Simulation summary

| Compound | Symmetry | Case | Functional | Remark | Result | measured |
|---|---|---|---|---|---|---|
| Cs3KAg4O4 | Imm2 | - | DFT (PBEsol) | doubtful | direction-averaged hole mass mh (harmonic mean) 2.665 m_e | - |
| TiB | Pnma | - | optB88-vdW | - | electronic DOS in a window of about ±0.4 eV centered on the Fermi energy 0.536 states/eV per atom | - |
| hexagonal GeO2 | - | (0001)-oriented surface, 9.6 Å thick layer | r2SCAN meta-GGA | doubtful: it includes the strain energy of another functional's geometry | surface formation energy 0.59 J/m2 | - |
| wolframite-type ScTaO4 | - | - | PBEsol0 | - | calculated E_gap 6.46 eV | - |
| NbMoGe4 | Pmc2_1 | Sn-for-Ge substitution (site 1 of 4), x_Sn = 6.25% | DFT (PBEsol) | - | electronic DOS in a window of about ±0.4 eV centered on the Fermi energy 0.383 states/eV per atom | - |
| CdZn4S5 | R3m | (11-20)-oriented surface, 5.8 Å thick layer | DFT (PBEsol) | - | conduction band minimum below the vacuum level 3.70 eV | - |
| layered hexagonal AlN | - | - | DFT (PBEsol) | - | volume 9.9 A^3/atom | AlN (P63mc): volume 10.43 Å³/atom (diffraction) |
| Sn2S3Se | Cm | two-dimensional (2D) nanosheet, 2-layer-thick film | PBE+D3 | doubtful | conduction band minimum below the vacuum level 5.12 eV | - |
| SrPd2Ge2 | I4/mmm | (100)-oriented surface, 8.7 Å thick layer | DFT (PBEsol) | - | avg. NN distance rNN 2.607 angstrom; film thickness measured between the outermost atomic centers 6.806 angstrom; min. internuclear distance 2.452 angstrom | - |
| HfZrCu2Si4 | P4mm | - | DFT (PBEsol) | - | volume 15.0 A^3/atom | - |
| 3R-GaSe | - | two-dimensional (2D) nanosheet, 1-layer slab | HSE06+D4 | - | calculated minimum direct band gap 3.045 eV | GaSe (R3m): band gap 3.5 eV (film, doped, 1 layer, 77 K, Scanning tunnelling spectroscopy) |
| CrMnP2S6 | C2 | two-dimensional (2D) nanosheet, 2-layer-thick film | DFT-LDA | - | electronic DOS in a window of about ±0.2 eV centered on the Fermi energy 0.267 states/eV per atom; spin polarization ratio near the Fermi energy -39.04 %; highest spin magnetic moment among all atomic sites 4.270 μB | - |
| Si2GeN4 | Fd-3m | - | MS2 | - | calculated E_gap 3.61 eV | - |
| BiSb3Sn4O14 | R-3m | - | SevenNet-0 (machine-learned potential) | - | ΘD (elastic) 425.0 K | - |
| BaCdSbF | P4/nmm | - | DFT (PBE) | - | lattice parameter along the a axis 4.642 angstrom; lattice parameter c 9.928 angstrom | a = 4.579 Å (single crystal, 200 K, single-crystal diffraction) |
| BiSbSe3 | R3m | - | PET-OMat-S+D3(BJ) (machine-learned potential) | - | GH 19.34 GPa; E_VRH 49.83 GPa; C11 76.98 GPa; C12 24.88 GPa; C13 26.60 GPa; C33 49.66 GPa | - |